Simulation summary

hexagonal ZrMoN2 [P-6m2, hexagonal]
functional: PBEsol
DOS near EF (about ±0.2 eV): 0.263 states/eV per atom
G_VRH: 180.1 GPa
Hill-averaged Young's modulus: 450.5 GPa
C11: 520.9 GPa
C12: 174.9 GPa
C13: 177.7 GPa

trigonal ordered CuGa0.5Al0.5O2 [P-3m1, trigonal], Cd-for-Ga substitution (Cd_Ga), 1 in 4
functional: PBEsol
unit cell dimension a: 2.963 Å
length of lattice vector c: 11.38 Å
average distance from the dopant site to its 6 nearest neighbors: 2.165 Å
lattice volume change on a per-atom basis: 3.627 %

trigonal In3P2Sb [P3m1, trigonal], (11-20) surface, 4.3 Å film
functional: revPBE
computed Eg (direct): 1.871 eV

Nb2O5 [Cmcm]
functional: r2SCAN
remark: doubtful: it includes the strain energy of another functional's geometry
formation enthalpy: -2.9 eV atom⁻¹
expt.: Nb2O5 (high-temperature form, P2/m): formation enthalpy = -454 kcal/mol (298 K)

orthorhombic AlGa2PAs2 [Imm2, orthorhombic], (100) surface, 6.0 Å film
functional: PBE
ionisation energy: 5.2 eV

4H-SnS2 [P63mc], sheet, 4 layers
functional: PBE0@PBE
remark: doubtful
ionisation energy: 7.5 eV
expt.: SnS2 (P-3m1): ionisation energy = 6.44 eV (single crystal, 300 K, slight surface contamination, possible band bending, XPS)

rhombohedral KScO2 [R-3m, rhombohedral], (11-20) surface, 7.9 Å film
functional: PBEsol
electron affinity χ: 0.4 eV

rhombohedral MgSnO3 [R32, rhombohedral]
functional: SevenNet-0 (machine-learned potential)
mean atomic volume: 12 Å3/atom

In3TeSeS [Cm]
functional: PET-MAD-S 1.6+D3(BJ) (machine-learned potential)
formation enthalpy: -0.6 eV atom⁻¹

w-BN, (10-10) surface, 6.6 Å film
functional: HSE06@PBE
computed band-gap energy: 5.5 eV
expt.: bulk BN (hexagonal (α-BN), P63/mmc): band gap = 6.0 eV (approximate)

trigonal MgZn2O3 [P3m1, trigonal], H-for-O substitution (H_O) (next to 3 Mg and 1 Zn), 1 in 12
functional: PBEsol
computed largest gap near EF: 1.524 eV
computed electronic gap between occupied and empty levels: 0.000 eV
expt.: MgZn2O3 (alloy, P63mc): band gap = 3.99 eV (film, optical transmission)

B2 MgAg
functional: PET-MAD-S 1.6 (machine-learned potential)
compression modulus: 65 GPa
expt.: bulk modulus = 65.5 GPa (beta', single crystal, 300 K, from single-crystal elastic constants)

HfSSe [P3m1], sheet, 5 layers
functional: LDA
remark: doubtful
ionisation energy: 5.7 eV

MgCuAl2, (001) film, about 11 Å thick, with Tl for the outermost Al
functional: r2SCAN+D4
DOS near EF (about ±0.2 eV): 0.419 states/eV per atom

orthorhombic Lu3Pt3In2Sn [Amm2, orthorhombic]
functional: r2SCAN
mean atomic volume: 21 Å3/atom

Lu2Pd2Pb [P4/mbm], (100) surface, 7.7 Å film
functional: r2SCAN
DOS near EF (about ±0.2 eV): 0.551 states/eV per atom

orthorhombic ordered W0.5Mo0.5 [Cmmm, orthorhombic]
functional: PBEsol
DOS near EF (about ±0.2 eV): 0.543 states/eV per atom
mean magnitude of the group velocity on the Fermi surface: 7.724 10⁵ m/s

tetragonal HfSnSi2O8 [I-4m2, tetragonal], Al-for-Si substitution (Al_Si) (site 1 of 2), 1 in 6
functional: PBEsol
unit cell dimension a: 6.537 Å
length of lattice vector c: 6.084 Å
average distance from the dopant site to its 4 nearest neighbors: 1.745 Å
lattice volume change on a per-atom basis: 1.019 %

Cs2H4AsPO8 [Pm]
functional: MACE-MPA-0 (machine-learned potential)
remark: doubtful: the cell and its end members may not have kept one structure
CsH2AsO4–CsH2PO4 mixing energy (P21/m endmembers as reference): 1.135 meV per atom

rhombohedral Sr2Zr7O16 [R-3, rhombohedral]
functional: PBEsol
unit cell dimension a: 6.389 Å
length of lattice vector c: 26.72 Å

tetragonal ordered Mg0.2Cd0.8Se0.4Te0.6 [I-4m2, tetragonal], (100) surface, 9.0 Å film
functional: vdW-DF
electron affinity χ: 3.7 eV

monoclinic Ag3In2BiO6 [C2/m, monoclinic]
functional: MACE-MPA-0 (machine-learned potential)
compression modulus: 92 GPa

tetragonal Na3PaF8 [I4/mmm, tetragonal], neutral He at an interstitial site (He_i), 24-atom cell, from the pure elements
functional: LDA
remark: doubtful: it includes the strain energy of another functional's geometry
E_f: 0.1 eV

orthorhombic Na2GeS3 [Cmc21, orthorhombic]
functional: r2SCAN
remark: doubtful
effective mass of electrons: 1.05 mₑ